In experiments on unstrained CdCN2 (R-3m), a = 3.532, c = 14.555 Å (diffraction). At the HSE06 hybrid DFT level, rhombohedral CdCN2 in R-3m, #166 (+0.8% biaxial strain in the (11-20) plane) shows a unit-cell edge length c of 14.64 Å, a D_calc of 4.682 g/cm3, a nearest-neighbor distance averaged over all atoms of 1.517 Å, a distance from nitrogen to the closest atom in its first coordination shell of 1.227 Å, a distance from N to its farthest first-shell neighbor of 1.227 Å and an ε_⊥ (normal to the (11-20) plane) of -0.879 %. In experiments on unstrained Nb3Au2 (I4/mmm), a = 3.38, c = 15.18 Å (diffraction). According to r2SCAN meta-GGA, tetragonal Nb3Au2 in I4/mmm, #139 (+1.5% uniaxial strain along [100]) has a unit-cell edge length c of 15.23 Å, a D_calc of 12.58 g/cm3, a nearest-neighbor distance averaged over all atoms of 2.849 Å, a distance from gold to the closest atom in its first coordination shell of 2.847 Å, a distance from Au to its farthest first-shell neighbor of 3.453 Å and a mean strain normal to the load axis of -0.555 %. According to DFT (PBEsol), Nb4W in I4/m (-0.75% biaxial strain in the (001) plane) has a unit-cell edge length c of 3.203 Å, a D_calc of 10.88 g/cm3, a nearest-neighbor distance averaged over all atoms of 2.773 Å, a distance from niobium to the closest atom in its first coordination shell of 2.762 Å, a distance from Nb to its farthest first-shell neighbor of 3.315 Å and an ε_⊥ (normal to the (001) plane) of 0.891 %. As measured, unstrained Ba3Lu4O9 (R3) has a = 6.03, c = 24.753 Å. At the r2SCAN meta-GGA level, rhombohedral Ba3Lu4O9 in R3, #146 (-2.4% biaxial strain in the (10-10) plane) shows a unit-cell edge length c of 24.27 Å, a D_calc of 8.324 g/cm3, a nearest-neighbor distance averaged over all atoms of 2.243 Å, a distance from oxygen to the closest atom in its first coordination shell of 2.131 Å, a distance from O to its farthest first-shell neighbor of 2.356 Å and an ε_⊥ (normal to the (10-10) plane) of 1.812 %. At the r2SCAN meta-GGA level, trigonal FrLi3S2 in P-3m1, #164 (-2% biaxial strain in the (10-10) plane) shows a unit-cell edge length c of 6.442 Å, a D_calc of 2.584 g/cm3, a nearest-neighbor distance averaged over all atoms of 2.495 Å, a distance from sulfur to the closest atom in its first coordination shell of 2.224 Å and a distance from S to its farthest first-shell neighbor of 2.226 Å. According to r2SCAN meta-GGA, tetragonal BeCdO2 in I-42d, #122 (+1% uniaxial strain along [100]) has a unit-cell edge length c of 7.610 Å, a D_calc of 6.092 g/cm3, a nearest-neighbor distance averaged over all atoms of 1.805 Å, a distance from cadmium to the closest atom in its first coordination shell of 2.229 Å, a distance from Cd to its farthest first-shell neighbor of 2.234 Å and a mean strain normal to the load axis of -0.451 %. In experiments on unstrained TaS2 (P63/mmc), a = 3.315, c = 12.06 Å (powder XRD). In experiments on unstrained TaS2 (hexagonal, P63/mmc), the density is 6.86 g/cm³. According to r2SCAN+D3(BJ), 2H-TaS2 (+1.5% uniaxial strain along [11-20]) has a unit-cell edge length c of 12.09 Å, a D_calc of 6.988 g/cm3, a nearest-neighbor distance averaged over all atoms of 2.460 Å, a distance from sulfur to the closest atom in its first coordination shell of 2.460 Å, a distance from S to its farthest first-shell neighbor of 2.475 Å and a mean strain normal to the load axis of -0.333 %. As measured, unstrained CdSe (cadmoselite, wurtzite type, P63mc) has a density of 5.66 g/cm³ (X-ray density). As measured, unstrained CdSe (wurtzite, P63mc) has c = 7.02 Å. According to r2SCAN meta-GGA, wurtzite CdSe in P63mc (-1% biaxial strain in the (10-10) plane) has a unit-cell edge length c of 7.007 Å, a D_calc of 5.554 g/cm3, a nearest-neighbor distance averaged over all atoms of 2.647 Å, a distance from cadmium to the closest atom in its first coordination shell of 2.647 Å, a distance from Cd to its farthest first-shell neighbor of 2.652 Å and an ε_⊥ (normal to the (10-10) plane) of 1.124 %. Experiment gives unstrained MoSi2 (C40, hexagonal, P6222) a density of 6.29 g/cm³ (X-ray). Experiment gives unstrained MoSi2 (CrSi2 type, hexagonal, P6222) a = 4.596, c = 6.55 Å (300 K). According to r2SCAN meta-GGA, β-MoSi2 in P6222, #180 (+2.4% biaxial strain in the (10-10) plane) has a unit-cell edge length c of 6.735 Å, a D_calc of 6.098 g/cm3, a nearest-neighbor distance averaged over all atoms of 2.596 Å, a distance from silicon to the closest atom in its first coordination shell of 2.588 Å, a distance from Si to its farthest first-shell neighbor of 2.712 Å and an ε_⊥ (normal to the (10-10) plane) of -0.981 %. At the r2SCAN meta-GGA level, tetragonal Ca4AsSeSCl in I-4m2, #119 (+0.5% uniaxial strain along [100]) shows a unit-cell edge length c of 11.84 Å, a D_calc of 3.134 g/cm3, a nearest-neighbor distance averaged over all atoms of 2.870 Å, a distance from selenium to the closest atom in its first coordination shell of 2.918 Å, a distance from Se to its farthest first-shell neighbor of 3.036 Å and a mean strain normal to the load axis of -0.081 %. According to r2SCAN meta-GGA, tetragonal Be2SSe in P-4m2, #115 (-1% biaxial strain in the (100) plane) has a unit-cell edge length c of 4.967 Å, a D_calc of 3.440 g/cm3, a nearest-neighbor distance averaged over all atoms of 2.141 Å, a distance from selenium to the closest atom in its first coordination shell of 2.197 Å, a distance from Se to its farthest first-shell neighbor of 2.208 Å and an ε_⊥ (normal to the (100) plane) of 0.482 %. At the DFT (PBEsol) level, tetragonal Ba2RuRhGe2 in P-4m2, #115 (+0.5% uniaxial strain along [100]) shows a unit-cell edge length c of 8.271 Å, a D_calc of 6.777 g/cm3, a nearest-neighbor distance averaged over all atoms of 2.749 Å, a distance from ruthenium to the closest atom in its first coordination shell of 2.465 Å, a distance from Ru to its farthest first-shell neighbor of 2.472 Å and a mean strain normal to the load axis of -0.262 %. According to r2SCAN meta-GGA, YAlN2 in P3m1 (-1% biaxial strain in the (10-10) plane) has a unit-cell edge length c of 5.427 Å, a D_calc of 4.235 g/cm3, a nearest-neighbor distance averaged over all atoms of 1.969 Å, a distance from yttrium to the closest atom in its first coordination shell of 2.143 Å, a distance from Y to its farthest first-shell neighbor of 2.333 Å and an ε_⊥ (normal to the (10-10) plane) of 1.048 %. At the r2SCAN+rVV10 level, triclinic SnC2N2Se2 in P-1, #2 (remark: doubtful: two programs disagree under rVV10) shows a unit-cell edge length c of 10.40 Å. Experiment gives unstrained GaN (wurtzite, P63mc) a = 3.19, c = 5.19 Å (300 K) and a density of 6.1 g/cm³ (300 K). According to r2SCAN meta-GGA, wurtzite GaN in P63mc (+2% biaxial strain in the (10-10) plane) has a unit-cell edge length c of 5.287 Å, a D_calc of 5.947 g/cm3, a nearest-neighbor distance averaged over all atoms of 1.953 Å, a distance from gallium to the closest atom in its first coordination shell of 1.953 Å, a distance from Ga to its farthest first-shell neighbor of 1.981 Å and an ε_⊥ (normal to the (10-10) plane) of -1.192 %. Experimentally, HfS2 (P-3m1) has c = 5.85 Å (X-ray diffraction). According to r2SCAN+rVV10, CdI2-type HfS2 (remark: doubtful: two programs disagree under rev-vdW-DF2) has a unit-cell edge length c of 5.869 Å.